Simulation summary

Compound  Space group  Case  Method  Remark  Result  experiment
Ba1 Nb2 O6  No. 51  -  a search for surface states (r2SCAN)  may differ on a face or cut of like energy; the crystal distorts in a learned potential  calculated energy depth to which empty surface states extend into the bandgap 0.00 eV; calculated in-gap extent of occupied surface states above the bulk VBM 0.00 eV; calculated total extent of surface states into the band gap 0.00 eV  -
MgCd4Se5  I-4  (132) surface  r2SCAN+rVV10  -  surface energy σ 0.51 J/m²  -
Cr1 Mo1 O3  No. 148  -  r2SCAN+U  -  mass density 6.02 g/cm3; decomposition energy ΔEd (compound minus competing phases) 2 meV/atom  -
CdGa35N36  P3m1  -  DFT-r2SCAN  the magnetic order is undecided  site magnetic moment (max.) 0.15 Bohr magnetons; saturation magnetization 0.01 T; absolute spin polarisation at the Fermi level 69 %  -
CsCl-type MgRh  No. 221  (110) surface plane  DFT-r2SCAN  -  surface energy σ 1.71 J/m²  -
B2 Bi1 O6 Y1  No. 148  -  DFT-HSE06  -  calculated smallest direct gap 5.27 eV; calculated band gap with SOC 4.32 eV  -
Hf4 N1 O1  No. 14  -  DFT-HSE06  -  calculated band gap 0.00 eV  -
GaAs3O9  P21/c  -  derived from HSE06, and from the study of self-trapping (r2SCAN, with the carrier's self-interaction removed), with any spin-orbit correction  -  calculated conduction band minimum relative to the small hole polaron level, with any spin-orbit correction to Eg 2.33 eV  -
Ir2 Pb3 S3  No. 148  -  r2SCAN+rVV10  -  rigidity modulus 56 GPa; Young's modulus 142 GPa  -
Ni1 Pt1  No. 164  -  DFT-r2SCAN  -  site magnetic moment (max.) 1.11 Bohr magnetons; saturation magnetization 0.00 T; absolute spin polarisation at the Fermi level 0.00 %; energy of the lowest non-ferromagnetic order relative to the ferromagnetic state -7.6 meV per magnetic atom  Ni0.5Pt0.5 (alloy, Fm-3m): ordered moment 0.28 μB (for Ni, magnetic diffuse neutron scattering); Ni1 Pt1 (disordered, Fm-3m): saturation moment per atom 0.25 μB (disordered, vibrating sample magnetometer)
B2 Mn5 Si1  No. 140  (112) surface plane  DFT-r2SCAN  -  surface energy σ 2.24 J/m²  -
SrCaCu4  Imm2  -  DFT-r2SCAN  -  rigidity modulus 26 GPa; Young's modulus 67 GPa  -
Sc3AsSe3  I4132  -  DFT-r2SCAN  -  mass density 4.56 g/cm3; decomposition energy ΔEd (compound minus competing phases) 7 meV/atom; cohesive energy 5.07 eV atom⁻¹  -
Mo1 O32 Sn4 Ti6 W3  No. 1  -  r2SCAN+rVV10  -  bulk elastic modulus 148 GPa  -
CuMg11Ni12O24  P-1  -  r2SCAN+U  -  cell volume per atom 9.2 Å3/atom  -
Mg3 O14 Zn11  No. 143  -  DFT-HSE06  -  calculated band gap 3.04 eV  -
Pd1 Sn1 Te1  No. 198  (100) surface plane  DFT-r2SCAN  -  electron work function 4.66 eV  -
Mn2 Na1 O12 P3 V2  No. 15  -  r2SCAN+U  -  rigidity modulus 40 GPa; Young's modulus 107 GPa  -
Hf1 Li2 N2  No. 194  -  DFT-PBEsol  -  calculated band gap 0.96 eV  -
Os3 W1  No. 59  -  DFT-r2SCAN  -  cell volume per atom 14.5 Å3/atom  -
Ba2 Co2 Re2 Si4 Y1  No. 119  (001) surface plane  DFT-r2SCAN  -  surface energy σ 0.24 J/m²  -
Be1 O4 W1  No. 181  -  DFT-HSE06  -  calculated smallest direct gap 6.44 eV; calculated band gap with SOC 6.37 eV; mass density 4.43 g/cm3; decomposition energy ΔEd (compound minus competing phases) 17 meV/atom  -
Ni3Pt2Be4  I4/mmm  -  DFT-r2SCAN  -  E_f -0.50 eV atom⁻¹  -
B4 Be2 Y3  No. 164  -  r2SCAN+rVV10  the magnetic order is undecided  net spin moment 0.05 μB/atom  -
spinel MgIn2O4  Fd-3m  -  DFT-r2SCAN  -  mass density 5.90 g/cm3; decomposition energy ΔEd (compound minus competing phases) 39 meV/atom; cohesive energy 4.69 eV atom⁻¹  -
Ac2O2S  P-3m1  -  DFT-r2SCAN  -  net spin moment 0.00 μB/atom  -
Al1 In1 Mg1 Sb4 Sn1  No. 16  -  r2SCAN+rVV10  -  cell volume per atom 32.9 Å3/atom  -
Mo4 Re2 Se8 Sr1  No. 2  neutral v_Se center, at the Se-rich extreme  DFT-r2SCAN  -  E_f 2.52 eV  -
Bi1 Na1 Ta4  No. 129  -  DFT-r2SCAN  -  bulk elastic modulus 61 GPa  -
Os2Te3Se  P21  -  r2SCAN+rVV10  -  E_f -0.15 eV atom⁻¹  -
Mn3 O8 V2  No. 212  -  r2SCAN+U  -  rigidity modulus 48 GPa; Young's modulus 124 GPa  -
ScNi2  Fd-3m  -  DFT-r2SCAN  -  cell volume per atom 13.4 Å3/atom  volume 13.84 Å³/atom (diffraction)